Computed values

- Ga$_2$SSe$_2$ in No. 109, neutral Ga self-interstitial (Ga$_{i}$), 50-atom cell, from the pure elements: r²SCAN+rVV10 E$_{form}$ 1.84 eV
- (100) DyRuAsO surface in No. 129, 4.0 Å film: PET-OMat-S (machine-learned potential) surface energy per unit area 1.35 J/m^2
- ZrRuAl in No. 157, neutral antisite Zr on the Al sublattice (ZrAl), 27-atom cell, from the pure elements: DFT (LDA) (remark: doubtful: it includes the strain energy of another functional's geometry) E$_{form}$ 0.74 eV
- (001) ZnVO$_3$ surface in No. 2, 10.0 Å film: DFT (r2SCAN) electron affinity 4.49 eV
- Ba2Pd3Ga4Sn in C222, Sr substituting for Ba, 1 in 6: DFT (r2SCAN) energy of substitution -0.15 eV
- TiNi$_2$CuAl$_2$ in No. 38, neutral vacancy on the Al sublattice (VAl) (next to 4 Al, 2 Cu, 6 Ni and 2 Ti), 24-atom cell: DFT (r2SCAN) average DOS within approximately ±0.4 eV of the Fermi level 0.605 states/eV per atom
- Hg3STe2 in Imm2, (010) surface, 6.7 Å film: r²SCAN+rVV10 calculated lowest direct band-gap energy E$_{dir}$ 1.017 eV
- MgScAg$_2$F$_7$ in No. 44, Br-on-F substitution (BrF) (site 1 of 6), 1 in 28: DFT (r2SCAN) calculated largest eigenvalue gap in the neighborhood of the Fermi level 2.230 eV, calculated E$_{LUMO}$ − E$_{HOMO}$ 2.230 eV
- NdTiGe in No. 129: DFT (r2SCAN) average DOS within approximately ±0.2 eV of the Fermi level 1.026 states/eV per atom, spin polarization around the Fermi energy 20.63 %, highest spin moment of any atom 3.428 Bohr magnetons; vs measured: ordered moment = 2.48 μB (for Nd, 2 K, neutron powder diffraction)
- W$_2$TiMoTe$_8$ in No. 1, neutral antisite Te on the W sublattice (TeW), 24-atom cell: r²SCAN+rVV10 average DOS within approximately ±0.4 eV of the Fermi level 0.561 states/eV per atom
- In$_2$Al in No. 15, Ga-on-Al substitution (GaAl), 1 in 8: DFT (r2SCAN) average DOS within approximately ±0.4 eV of the Fermi level 0.390 states/eV per atom
- Nb2Co3Cu in R-3m, neutral Cu vacancy, 24-atom cell, from the pure elements: hybrid DFT (HSE06) (remark: doubtful: it includes the strain energy of another functional's geometry) E$_{form}$ -8.36 eV
- Fe4Si7Ge in Imm2: DFT (r2SCAN) formation energy from the elements 0.06 eV atom⁻¹
- Sn2Pb2GeSTe4 in Imm2: DFT (LDA) orientationally averaged effective hole mass (harmonic average) 0.080 m_0, ΔH$_{mix}$ relative to Sn$_2$Ge$_3$STe$_4$ (Cm) and Sn$_2$Pb$_3$STe$_4$ (Cm) -7.301 meV/atom
- In$_3$AlP$_2$Sb$_2$ in No. 35: DFT (PBEsol) formation energy from the elements -0.13 eV atom⁻¹
- SnHg$_3$Se$_4$ in No. 121, Cu-on-Sn substitution (CuSn), 1 in 4: BEEF-vdW energy of substitution -0.10 eV
- (100) InMnF$_3$ surface in No. 40, 8.1 Å film: optB88-vdW (remark: not the ground state) total magnetic moment per atom 1.00 μB per atom
- Cu$_7$Al$_3$ in No. 12: PET-OMat-S (machine-learned potential) formation energy from the elements -0.19 eV atom⁻¹
- VNi2Ga in P4/mmm: DFT (r2SCAN) formation energy from the elements -0.26 eV atom⁻¹
- ScAgGa in P-6m2, neutral H interstitial, 36-atom cell: r²SCAN-L average DOS within approximately ±0.4 eV of the Fermi level 0.577 states/eV per atom
- LaH$_2$Cl in No. 166, two-dimensional structure, 1 layer: HSE06+D3 electron affinity 3.42 eV
- CdZn4SSe4 in I-4m2, (100) surface, 6.0 Å film: hybrid DFT (HSE06) mean nearest-neighbor separation 2.413 angstrom, slab thickness d between the centres of the outermost atoms 4.534 angstrom, minimum atomic pair distance r$_{min}$ 2.308 angstrom
- (100) NiAgZn$_4$ surface in No. 12, 12.9 Å film: hybrid DFT (HSE06) calculated energy gap 0.00 eV
- Co$_2$Pd$_3$Ni$_2$ in No. 160: TM average DOS within approximately ±0.4 eV of the Fermi level 1.159 states/eV per atom, spin polarization around the Fermi energy -65.60 %, highest spin moment of any atom 1.990 Bohr magnetons
- BaMgLaRuO$_6$ in No. 82, Sr-on-Ba substitution (SrBa), 1 in 4: DFT (PBEsol) (remark: not the ground state) total spin magnetic moment of the cell 12 Bohr magnetons, highest spin moment of any atom 1.598 Bohr magnetons
- PtNi2Si4 in R-3m, (11-20) surface, 9.2 Å film: DFT (LDA) calculated energy gap 0.00 eV
- HfPtSi in No. 11, neutral Pt self-interstitial (Pt$_{i}$), 36-atom cell: r²SCAN+SOC average DOS within approximately ±0.4 eV of the Fermi level 0.316 states/eV per atom
- Zr2RhAu6 in C2/m, (010) surface, 3.8 Å film: r²SCAN+SOC (remark: doubtful: it includes the strain energy of another functional's geometry) surface energy per unit area 1.47 J/m^2
- Sc2Pt9Zn in P4/mmm, neutral H interstitial, 24-atom cell: DFT (LDA) average DOS within approximately ±0.4 eV of the Fermi level 0.623 states/eV per atom
- Zr3NbC2N2 in R-3m, (11-20) surface, 8.1 Å film: hybrid DFT (HSE06) average DOS within approximately ±0.2 eV of the Fermi level 0.272 states/eV per atom
- Mg6RhAg2 in P-3m1, neutral Ag-on-Mg antisite (next to 4 Ag, 7 Mg and 3 Rh), 36-atom cell, from the pure elements: DFT (r2SCAN) E$_{form}$ 0.75 eV
- Mo$_5$S$_3$Se$_7$ in No. 8, two-dimensional structure, 1 layer: HSE06+D3(BJ) (remark: doubtful) electron affinity 3.97 eV